PBEsol gives the strontium calcium lead oxide SrCaPb2O6 in Pmc21 a volume of 14.2 Å³/atom.
r²SCAN+D3(BJ) gives bromine chloride (BrCl) in Cmcm a volume of 29.0 Å³/atom.
rVV10 predicts that SbAsTeSe2 in Cm has a volume of 29.0 Å³/atom.
TM predicts that SnGeSi4 in P3m1 (under 8 GPa pressure) has a volume of 20.6 Å³/atom.
PBEsol gives Al2AsSb in P3m1 (-2.4% biaxial strain in the (10-10) plane) a volume of 25.2 Å³/atom.
AM05 predicts that MgO2 in Pa-3 (+1.5% uniaxial strain along [001]) has a volume of 9.6 Å³/atom.
r2SCAN predicts that NaGeO6I in P312 (-2% biaxial strain in the (0001) plane) has a volume of 12.1 Å³/atom.
PBEsol predicts that Hf5ZrAuSn in Pmm2 has a volume of 20.3 Å³/atom.
MACE-MPA-0 (machine-learned potential) gives the barium strontium zirconium oxide BaSrZr2O6 in P-6m2 a volume of 15.7 Å³/atom.
rev-vdW-DF2 gives AgCu2Al3 intermetallic in P-3m1 a volume of 14.4 Å³/atom.
PBEsol predicts that the scandium thallium telluride ScTlTe2 in R-3m has a volume of 30.0 Å³/atom.
r²SCAN+rVV10 predicts that the calcium strontium fluoride CaSrF2 in R-3m has a volume of 22.0 Å³/atom.
PBEsol gives CaRuO4 in I41/a (+0.5% biaxial strain in the (001) plane) a volume of 12.7 Å³/atom.
PBEsol gives ScTi3N4 in Cmmm a volume of 9.7 Å³/atom.
LDA gives the molybdenum nitride Mo3N in P6322 a volume of 12.7 Å³/atom.
PBEsol gives the yttrium scandium tungsten oxide YSc5WO12 in P1 (biaxially strained by +1% in the (001) plane) a volume of 11.7 Å³/atom.
HSE06 gives the calcium copper oxide CaCuO2 in P4/mmm (biaxially strained by +2% in the (100) plane) a volume of 12.0 Å³/atom.
MACE-MPA-0 (machine-learned potential) gives Y2PdGa in P4/mmm a volume of 22.6 Å³/atom.
r2SCAN predicts that MgIn2GeN4 in Pm has a volume of 13.8 Å³/atom.
r²SCAN+rVV10 predicts that Pb4Hg2Se4TeS in Cm has a volume of 33.4 Å³/atom.
r²SCAN+rVV10 predicts that Mo5Ge2Si3 in P4/mmm has a volume of 14.3 Å³/atom.
PBEsol gives the magnesium cadmium zinc oxide Mg2CdZnO4 in P-4m2 (under 8 GPa pressure) a volume of 12.1 Å³/atom.
r²SCAN+D3(BJ) gives scandium sesquiselenide (Sc2Se3) in R-3 a volume of 24.1 Å³/atom.
In experiments on Pt3In (Pm-3m), the volume is 15.86 Å³/atom (diffraction). rev-vdW-DF2 gives L12 Pt3In a volume of 16.3 Å³/atom.